Pt2CoAl3 [P4/mmm], -0.75% uniaxial strain along [110] by DFT-PBEsol (remark: without LO-TO splitting) -> highest zone-center phonon 358 cm-1
Ca₂ThS₄ [Cmmm], -3% uniaxial strain parallel to [001] by DFT-PBEsol -> energy relative to the unstrained cell 6.833 meV/atom, uniaxial stress, positive in tension -2.740 GPa
BaMg₂SeS₂ [Immm] by DFT (r2SCAN) -> formation energy -1.87 eV/atom
SnHg2MgTe4 [I-4] by MACE-MPA-0 (machine-learned potential) -> formation energy -0.31 eV/atom
K₄H₃F [I4/mmm] by hybrid DFT (HSE06) -> calculated band gap 4.79 eV
Ga3AlP4 [P-4m2] by DFT (r2SCAN) -> density 3.675 g/cm³, mean distance to the nearest neighbour 2.363 Å, lattice constant a 3.861 Å, lattice constant c 10.91 Å, mean distance from the P site to its 4 nearest neighbours 2.364 Å
BeCdGe2As4 [I-4], +1% uniaxial strain along [001] by DFT (r2SCAN) -> volume 22.5 Å³/atom
La₂PbSnO₆ [R3̄] by DFT-PBEsol (remark: doubtful) -> lattice thermal conductivity along the c axis at 300 K 1.933 W/(m K)
ZnTe by AFQMC -> volume 28.2 Å³/atom [experiment: volume = 28.22 Å³/atom (diffraction)]
KICl₂ [P6₃/mmc] by DFT (r2SCAN) -> electron effective mass 0.90 m_e
Y₂Cu₂In [Immm], with the lattice vectors of Y₂Ir₂In by HISS -> calculated band gap 0.00 eV
BaSrPtSi [R3m] by DFT (r2SCAN) -> resistivity at 300 K 75.3 μΩ cm
BaAg2S2 [I4/mmm] by DFT (r2SCAN) -> lattice constant a 4.074 Å, lattice constant c 13.68 Å, density 6.100 g/cm³, mean distance to the nearest neighbour 2.811 Å
GaAsSiSe [P3m1] by rev-vdW-DF2 -> bulk modulus 32 GPa
AgZrZn₂ [P4/mmm] by r2SCAN+SOC -> formation energy -0.18 eV/atom
SrZn2AlGe [I4mm] by DFT (r2SCAN) -> volume 20.4 Å³/atom
Mg₃V₂O₈ [Cmce], +3.6% uniaxial strain parallel to [001] by DFT (r2SCAN) -> static dielectric constant 9.5 [experiment: unstrained Mg3V2O8 (Cmce): static permittivity = 7.9 (ceramic, microwave frequency, sintered at 950 C)]
Sc2Ga [I4/mmm] by DFT-PBEsol -> elastic constant C13 62.16 GPa, elastic constant C33 105.8 GPa, elastic constant C44 73.12 GPa, Drude plasma energy (mean over directions) 3.185 eV, Drude plasma energy (in the basal plane) 3.562 eV, Drude plasma energy (along c) 2.248 eV
Ba3Al3Ge2SbO14 [P321] by DFT-PBEsol -> volume 14.1 Å³/atom
InGaS₂ [Pmn2₁] by hybrid DFT (HSE06) -> calculated band gap 2.20 eV
K₂LiSb [F4̄3m] by evGW0@r2SCAN -> calculated smallest direct gap 2.213 eV
In4AlP2As3 [R3m] by HISS -> calculated band gap 1.40 eV
Ti₃Se [R3̄c] by DFT-PBEsol -> volume 18.1 Å³/atom
Li₂BaCaAs₂ [P3̄m1] by MACE-MPA-0 (machine-learned potential) -> shear modulus (Hill average) 26.95 GPa, Young's modulus (Hill average) 66.35 GPa, elastic constant C11 86.23 GPa, elastic constant C12 19.82 GPa, elastic constant C13 27.43 GPa, elastic constant C33 53.98 GPa
Cs₂CaMgAs₂ [P4̄m2] by r2SCAN0 -> calculated smallest direct gap 2.890 eV
KNa2N9 [C2/m] by rev-vdW-DF2 (remark: doubtful: it includes the strain energy of another functional's geometry) -> energy of mixing from KN3 and NaN3 in the R-3m structure 3.579 meV/atom
CsCl3 [R-3m] by DFT (LDA) -> electron effective mass 0.79 m_e
GaAl₃N₃Sb [Cm] by DFT (r2SCAN) -> density 4.137 g/cm³, mean distance to the nearest neighbour 1.970 Å, lattice constant b 3.272 Å, mean distance from the Sb site to its 4 nearest neighbours 2.634 Å
Ba4ZnAu [P4/mmm] by AM05 -> density of states within about 0.4 eV of the Fermi level 1.317 states/eV per atom
Y₃InN [Pm3̄m] by AM05 -> volume 21.8 Å³/atom
TiPd₂In [Fm3̄m] by DFT-PBEsol -> bulk modulus 163 GPa
Lu₄Se₃O₄ [Amm2] by r2SCAN+D3(BJ)-ATM -> electron effective mass 0.13 m_e